Task: estimate the r²SCAN result for hexagonal Mg₃AsN (space group P6₃/mmc).
Answer: atomic volume 15.5 Å³/atom

Task: estimate the B3LYP result for rhombohedral Ca₁₆HgSn₁₅O₄₈ (space group R3).
Answer: atomic volume 13.8 Å³/atom

Task: estimate the r²SCAN+rVV10 result for tetragonal Cd₄S₃Cl₂ (space group I4̄m2).
Answer: atomic volume 25.7 Å³/atom

Q: What does r²SCAN+rVV10 give for orthorhombic BaCdSiSe₄ (space group Ama2)?
A: The atomic volume is 29.2 Å³/atom.

Task: estimate the r²SCAN result for rock-salt YTe.
Answer: atomic volume 29.3 Å³/atom
Experiment gives it a volume of 28.57 Å³/atom (diffraction).

Q: What does PBEsol give for TiAl (space group C2/m)?
A: The atomic volume is 15.8 Å³/atom.

Task: estimate the r²SCAN result for hexagonal CsB₂C₁₂ (space group P6/m).
Answer: atomic volume 16.0 Å³/atom

Task: estimate the HSE06 result for monoclinic HfTi₂O₆ (space group C2/c).
Answer: atomic volume 12.3 Å³/atom

Q: What does r²SCAN give for monoclinic Sc₃V₁₅C₁₃ (space group P2/m)?
A: The atomic volume is 10.7 Å³/atom.

Q: What does r²SCAN+rVV10 give for cubic Na₄Si₃B₃O₁₂Br (space group P4̄3n)?
A: The atomic volume is 12.6 Å³/atom.

Task: estimate the r²SCAN result for monoclinic Li₃SrCaPN₄ (space group P2₁).
Answer: atomic volume 12.2 Å³/atom

Q: What does HSE06 give for cubic Ca₃Cu₁₂MgO₁₆ (space group Fm3̄)?
A: The atomic volume is 10.6 Å³/atom.